Calculated properties

Compound, Symmetry, Case, Theory, Remark, Result, measured
BP, "P6₃/mmc, no. 194", -, HSE06, -, calculated Eg 0.4 eV, "BP (zinc blende, F-43m): band gap 1.97 eV (single crystal, 298 K, indirect, electroluminescence)"
InGa₃Se₃S, "P3m1, no. 156", -, vdW-DF-cx, -, average volume per atom 25 Å³/atom, -
WMoSe₄, -, "two-dimensional structure, +0.8% in-plane biaxial strain", HSE06@PBE, -, E_vac − E_CBM 3.5 eV, -
Sn₅Ge₂Si₅, "Pmm2, no. 25", -, PET-MAD-S 1.6 (machine-learned potential), without LO-TO splitting, ω_max(Γ) 423 cm⁻¹, -
TiIrCo₂, "P4/mmm, no. 123", -, PBEsol, -, K0 269 GPa, -
HfTiSi₂, "P2₁/m, no. 11", "[010] axis strained by +2%, remaining dimensions unchanged", PET-OMat-S (machine-learned potential), -, strain-induced change in total energy 4.756 meV per atom; applied uniaxial stress (σ > 0 for tension) 4.548 GPa, -
L12 Ni₃Mn, -, -, PBE, -, density of electronic states g(E) within roughly 0.2 eV on either side of the Fermi level 1.008 states/eV per atom; mean carrier speed at the Fermi energy 2.389 10⁵ m/s; spin polarization near EF 0.69 %; largest local spin magnetic moment μ_spin 3.241 μB; directionally averaged bare plasma frequency 5.147 eV; orientationally averaged ρλ figure of merit 7.960 10⁻¹⁶ Ω m², "ordered moment 3.15 μB (for Mn, atomically ordered alloy, approximate value)"
CoNbSe₄, -, two-dimensional structure, PBEsol, -, mean nearest-neighbour distance 2.439 angstrom; thickness t measured between outermost atomic centres 3.357 angstrom; cell length a 3.425 angstrom; unit-cell parameter b 5.499 angstrom; average of the 6 shortest interatomic distances from the Co site 2.420 angstrom, -
Zn₂SeTe, "P3m1, no. 156", -, PBEsol, -, Debye temperature from elastic constants 231.0 K, -
Ti₅SiN₈, "R3̄m, no. 166", -, PBE, -, ΔEf -1.2 eV/atom, -
ScAlGeO, R-3m, -, LDA, -, density of electronic states g(E) within roughly 0.2 eV on either side of the Fermi level 0.126 states/eV per atom, -
Ba₃SrTa₂O₉, "P3̄m1, no. 164", biaxially strained by -0.8% in the (112̄0) plane, HSEsol, -, calculated Eg 4.9 eV, -
Bi2Te2Se, -, "sheet, +2.4% biaxial strain in its plane", PBE, -, E_vac − E_CBM 4.9 eV, -
Mo₂S₃Se, "P3m1, no. 156", -, MS2, doubtful: it includes the strain energy of another functional's geometry, ΔEf -0.8 eV/atom, -
InSr₂VO₆, "P4/mmm, no. 123", -, PBEsol, -, average volume per atom 13 Å³/atom, -
HfZr₃S₈, "Pmmm, no. 47", -, PBEsol, doubtful: it includes the strain energy of another functional's geometry, ΔEf -1.3 eV/atom, -
PtSSe, -, "two-dimensional structure, +2.4% in-plane biaxial strain", HSE06@PBE, doubtful, valence band maximum below the vacuum level 6.5 eV, -
Cs₂MnCl₆, "Fm3̄m, no. 225", -, MACE-MPA-0 (machine-learned potential), -, K0 6 GPa, -
Ga3PAs2, Cm, Cm order, PET-OMat-S (machine-learned potential), -, ΔEf -0.4 eV/atom, -
CaH₁₂O₆Br₂, "P321, no. 150", uniaxially strained by +0.5% along [0001], LAK, -, average volume per atom 11 Å³/atom, unstrained CaH12O6Br2 (P321): volume 11.04 Å³/atom (diffraction)
LuSc₂N₃, "Immm, no. 71", -, PBE, -, longest N bond length in the first coordination shell 2.340 angstrom, -
CuCo₂Ge₂, "Pmma, no. 51", biaxially strained by +1.6% in the (100) plane, MACE-MPA-0 (machine-learned potential), -, strain-induced change in total energy 6.087 meV per atom; mean in-plane normal stress in the tension-positive convention 4.616 GPa, -
cubic perovskite NaTaO₃, -, -, PBEsol, -, average volume per atom 12 Å³/atom, volume 12.15 Å³/atom (diffraction)
Hg₂ZnTe₃, "C2, no. 5", biaxially strained by +1% in the (001) plane, PBE, -, strain perpendicular to the (001) plane -0.614 %, -
WMoIrPt, Pmm2, +2% uniaxial strain along [001], r2SCAN, -, cell length a 2.745 angstrom; unit-cell parameter b 4.446 angstrom; c 4.978 angstrom; mass per unit volume 18.23 g cm⁻³; mean nearest-neighbour distance 2.735 angstrom; shortest center-to-vertex distance in the Mo coordination polyhedron 2.729 angstrom, -
PtCu4Al2, R3m, +0.8% uniaxial strain along [0001], PBEsol, -, density of electronic states g(E) within roughly 0.2 eV on either side of the Fermi level 0.335 states/eV per atom; strain-induced change in total energy 0.335 meV per atom; applied uniaxial stress (σ > 0 for tension) 1.356 GPa, -
Ti₂Si₂N₄SO, "Cm, no. 8", biaxially strained by -1.5% in the (001) plane, PBE, -, strain-induced change in total energy 6.043 meV per atom; mean in-plane normal stress in the tension-positive convention -4.636 GPa, -
HfZrO4, P-4m2, +0.8% biaxial strain in the (001) plane, LDA, -, cell length a 3.576 angstrom; c 5.090 angstrom; mass per unit volume 8.516 g cm⁻³; mean nearest-neighbour distance 2.068 angstrom; shortest center-to-vertex distance in the Hf coordination polyhedron 2.064 angstrom; longest Hf bond length in the first coordination shell 2.333 angstrom, -
Al₂InGaO₆, "R3, no. 146", -, PBE0@PBE, -, calculated smallest valence-to-conduction band gap at the same k-point 5.231 eV, -
MgCdZn₄O₆, "Cm, no. 8", -, PBE, -, cell length a 17.50 angstrom; unit-cell parameter b 3.338 angstrom; c 5.362 angstrom; mass per unit volume 5.240 g cm⁻³; mean nearest-neighbour distance 2.010 angstrom; angle between the a and c axes of the conventional cell 90.29 °, -
Ge₂Si, "I4̄m2, no. 119", biaxially strained by +2% in the (110) plane, GFN1-xTB (tight binding), without LO-TO splitting, ω_max(Γ) 312 cm⁻¹, -
FeRuCo₂Ni₂, "Pm, no. 6", uniaxially strained by +1% along [010], PBE, -, average volume per atom 12 Å³/atom, -